Simulation summary

With LDA, we obtain for ordered CuS0.5Se0.5 (space group P3m1) a DOS within ~0.4 eV of E_F of 0.352 states/eV per atom.
When CrSBr (Pmmn) is measured, the band gap is 1.54 eV (FeOCl-type layered, scanning tunnelling spectroscopy). Calculations on CrSBr (space group Pmmn) with LDA (remark: doubtful: the gap is so narrow that the bands may be crossed or inverted) yield a calculated bandgap of 0.03 eV.
Calculations on ZrTa (space group Cmmm) with MACE-MPA-0 (machine-learned potential) (remark: doubtful: it relaxed to a cell whose proportions differ from the given one's by over 8%) yield a volume per atom of 20.3 Å^3/atom.
When InTe (I4/mcm) is measured, the density is 6.29 g/cm³ (298 K). With PBE+D3(BJ), we obtain for InTe (space group R3m) an a-axis lattice constant of 4.326 Å, a lattice parameter c of 26.05 Å, a calculated density of 5.720 g/cc, an average nearest-neighbour interatomic distance of 2.826 Å and a d_min(In–any atom) of 2.789 Å.
Calculations on a 2D slab of GeTe (under an in-plane biaxial strain of -0.5%) with PBE+SOC yield an EA of 3.40 eV.
Calculations on Na2ZnSiO4 (space group C222_1) with r²SCAN yield an electron band mass of 0.44 m_0.
Calculations on Ba2CaNb3O9 (space group Cmmm) (+2% uniaxial strain along [100]) with GGA-PBEsol yield a DOS within ~0.4 eV of E_F of 0.239 states/eV per atom, a ΔE vs. the undeformed cell of 3.375 meV per atom and an applied uniaxial stress (σ > 0 for tension) of 4.116 GPa.
With HSE, we obtain for a 2D slab of ordered Cd0.5Zn0.5Cl2 (under an in-plane biaxial strain of +0.5%) a calculated minimum vertical band gap of 5.474 eV.
Calculations on ScAlN2 (space group P3m1) (at 3 GPa) with GGA-PBE yield a calculated bandgap of 3.21 eV.
Calculations on Fe2CoPd (space group P4/mmm) (-1.5% biaxial strain in the (001) plane, other dimensions held) with GGA-PBE yield a net magnetization of 1.88 μB per atom.
With SevenNet-l3i5+D3(BJ) (machine-learned potential), we obtain for NaBa2Ta3O10 (space group P4/mmm) a formation energy of -2.87 eV atom⁻¹.
With mBJ, we obtain for SnGe4Si (space group C2) an electron band mass of 0.11 m_0.
In experiments on Sn3N4 (γ, spinel, Fd-3m), the band gap is 1.55 eV. Calculations on Sn3N4 (space group I-43d) with HSE06@PBE yield a calculated bandgap of 1.05 eV.
With MS2, we obtain for Ta3Ti2C5 (space group C2/m) (remark: doubtful: it includes the strain energy of another functional's geometry) a formation energy of -0.77 eV atom⁻¹.
With GGA-PBE, we obtain for tetragonal BaTiO3 (space group P4mm) an energy relative to the Amm2 phase of 2.46 meV per atom.
Calculations on YBaCuFeO5 (space group P4mm) ((001) plane strained biaxially by -0.5%) with GGA-PBE yield a volume per atom of 13.1 Å^3/atom.